Simulation summary

- monoclinic BiSb$_{3}$Se$_{4}$Te$_{2}$ (Pm, #6): PET-MAD-S 1.6+D3(BJ) (machine-learned potential) enthalpy of formation -0.25 eV/atom
- diamond cubic Si: LDA (VWN) theoretical VBM–CBM gap 0.49 eV; vs experimental value: band gap 1.12 eV (diamond cubic, 300 K, absorptance spectroscopy with Tauc analysis)